Benchmark for Ba3Lu2Zn5O11 (F-43m)

Volume: calculated: r2SCAN 14.49 Å³/atom | lab: 14.49 Å³/atom (diffraction)